Simulation summary

## LaPb2TaO6 (R-3), +1.2% shear strain between [11-20] and [0001]
WC results
theoretical smallest direct gap: 2.679 eV

## cadmium monoxide (No. 129)
DFT (LDA) results
remark: without LO-TO splitting
top optical phonon: 448 cm⁻¹
measured: CdO (rocksalt, Fm-3m): highest zone-centre phonon = 262 cm⁻¹ (infrared measurements)

## Te2Ta2O9 (No. 43)
DFT-r2SCAN results
remark: doubtful
hole mass (harmonic mean over directions): 1.381 m_e

## Mg4SnZnO6 (No. 10), at 2 gigapascals
HSE06@PBE results
theoretical smallest direct gap: 1.860 eV

## Pb4SSe3 (No. 123)
DFT-PBE results
lowest optical phonon at the zone centre (negative if imaginary): -40.65 cm⁻¹

## PbZnSeTe (R3m)
SevenNet-l3i5 (machine-learned potential) results
energy of formation: -0.37 eV per atom

## InGaN2 (No. 26), -1.5% uniaxial strain parallel to [001]
PET-MAD-S 1.6+D3(BJ) (machine-learned potential) results
volume: 13.1 Å³ per atom

## iron palladium (No. 166)
DFT-PBEsol results
density of states within about 0.2 eV of the Fermi level: 0.843 states/eV per atom
spin polarisation near the Fermi level: -67.13 %
largest spin moment on one atom: 2.864 μB
measured: FePd (CuAu type, P4/mmm): ordered moment = 2.9 μB (for Fe, ordered state)

## SiCO4 (No. 4), ε_biax = +0.8% in the (010) plane
DFT-PBE results
energy relative to the unstrained cell: 0.599 meV/atom
mean in-plane stress, positive in tension: 1.323 GPa

## antifluorite dirhodium phosphide, at the lattice parameters of Rh2As
DFT-PBEsol results
elastic constant C44: 31.06 GPa
Poisson's ratio (Hill average): 0.319
longitudinal speed of sound in a polycrystal: 5.161 km/s
transverse speed of sound in a polycrystal: 2.661 km/s
elastic Debye temperature: 357.0 K

## CdNi2O4 (No. 227), ε_biax = -1.5% in the (110) plane
DFT-PBEsol results
net moment: 0.28 μB per atom

## Li5Cr2Fe5O12 (No. 5)
DFT-r2SCAN results
net moment: 0.50 μB per atom